{"formula": "alpha-dibismuth triselenide", "xc": "DFT-LDA", "remark": "doubtful: the gap is so narrow that the bands may be crossed or inverted", "theoretical E_g^dir [eV]": 0.018, "expt.": "optical gap = 0.29 eV (295 K, onset of interband absorption in infrared transmittance)"}
{"formula": "Ga2Al2AsP3", "sg": "Fmm2", "case": "-1% strain applied along the [010] axis", "xc": "HSE06@PBE", "theoretical E_g^dir [eV]": 2.274}
{"formula": "Al4PAs2Sb", "sg": "Pm", "case": "+2.4% [001] uniaxial strain, lateral dimensions fixed", "xc": "HSE06 hybrid DFT", "theoretical E_g^dir [eV]": 1.350}
{"formula": "Mg2GeSiN4", "sg": "Pc", "case": "+0.75% uniaxial strain along [100]", "xc": "PBE0", "theoretical E_g^dir [eV]": 6.000}